DFT results

tetragonal Sr2TiPbO6 (#99) by DFT-PBE → low-frequency dielectric constant 30.5
(11-20) rhombohedral cadmium germanium nitride surface (#160), 10.0 Å thick by DFT-PBE → γ_surf 0.47 J m-2
NiFe (P2/m) by DFT-PBE → calculated VBM–CBM gap 0.00 eV
cubic HfFe2 (#227), vanadium replacing Hf, 1 out of 8 by DFT-PBE (remark: doubtful: it includes the strain energy of another functional's geometry) → substitution energy 1.04 eV
triclinic Zr3CN2 (#2), O replacing N (site 1 of 3), 1 out of 8 by DFT (LDA) → electronic DOS in a window of about ±0.4 eV centered on the Fermi energy 0.287 states/eV per atom
trigonal Cd2MnS3 (#156), In replacing Cd (site 2 of 2), 12.5% In substitution by hybrid DFT (HSE06) (remark: not the ground state; doubtful: the moment doesn't fit the electron count, so bands are partly filled on this k-mesh) → calculated max. energy gap near EF 1.354 eV, calculated HOMO-LUMO gap 0.000 eV, net spin magnetic moment per cell 19.5 μ_B, maximum site-projected spin moment 4.509 μ_B
monoclinic TiSnSe4 (#11), two-dimensional crystal, layer count 1 by PBE+D3(BJ) → average nearest-neighbor distance 2.588 angstrom, out-of-plane distance between the outermost atoms 3.266 angstrom, cell length a 3.683 angstrom, b 12.84 angstrom
HfZr2Ni3Al3 (Amm2) by SevenNet-l3i5 (machine-learned potential) → G_VRH 22.69 GPa, E_VRH 64.59 GPa
orthorhombic TiWSi4 (#22), neutral Ti vacancy, 36-site supercell, all Δμ = 0 relative to the elemental phases by PET-MAD-S 1.6 (machine-learned potential) → defect formation enthalpy ΔHf 3.28 eV
ScInN2 (P4/mmm), (110) surface, 4.6 Å film by r2SCAN+D3(BJ)-ATM → calculated minimum direct energy gap 0.869 eV
monoclinic InAlSe3 (#9) by MACE-MPA-0 (machine-learned potential) → formation energy per atom -0.70 eV/atom
(010) monoclinic ordered AlP0.5Sb0.5 surface (#8), 8.3 Å thick by HSE06@PBE → calculated minimum direct energy gap 1.870 eV
(100) orthorhombic Si2CN4 surface (#41), 13.8 Å thick by DFT-PBE → ionization energy 6.58 eV
rock-salt ZrN (Fm-3m) by rev-vdW-DF2 → formation energy per atom -1.96 eV/atom [measured: formation enthalpy -87 kcal/mol (298 K)]
monoclinic Ga2Al2BP5 (#8), neutral P-on-Ga antisite (site 2 of 2), 30-site supercell, all Δμ = 0 relative to the elemental phases by MACE-MPA-0+D3(BJ) (machine-learned potential) → defect formation enthalpy ΔHf 1.36 eV
monoclinic Hg4Mg5ZnS4Te6 (#6) by SevenNet-l3i5+D3(BJ) (machine-learned potential) → formation energy per atom -0.57 eV/atom
orthorhombic barium monosilicide (#63) by PET-OMat-S (machine-learned potential) → formation energy per atom -0.43 eV/atom [measured: formation enthalpy -100.2 kJ/mol (powder, Knudsen effusion vapour pressures)]
orthorhombic CoNiSi2 (#31) by DFT (r2SCAN) → cell length a 3.173 angstrom, b 5.132 angstrom, cell parameter along the c axis 5.734 angstrom, density ρ 6.181 g/cm^3, average nearest-neighbor distance 2.258 angstrom, shortest nearest-neighbor distance 2.243 angstrom
CaF2, (111) film, about 9 Å thick, with Br for the outermost F by MS2 → EA 3.12 eV
Hf3TiC4 (P4/mmm), (110) surface, 4.5 Å film by DFT-PBEsol → γ_surf 2.01 J m-2
antifluorite dipotassium selenide, neutral interstitial Se, 24-atom cell, Se-rich growth conditions by PET-MAD-S 1.6+D3(BJ) (machine-learned potential) → defect formation enthalpy ΔHf 0.39 eV
CrMo3C2N2 (P-6m2), (11-20) surface, 5.6 Å film by DFT-PBE (remark: doubtful: it includes the strain energy of another functional's geometry) → γ_surf 2.69 J m-2
(101) tetragonal nickel sulphide surface (#131), 5.7 Å thick by DFT (LDA) (remark: doubtful: it includes the strain energy of another functional's geometry) → γ_surf 0.61 J m-2
hexagonal Si2CGe (#186), N replacing C, 1 out of 8 by DFT-PBEsol → cell length a 3.444 angstrom, cell parameter along the c axis 11.77 angstrom, ⟨d⟩ from the doped site to its 4 NNs 2.032 angstrom, relative change in volume per atom 0.597 %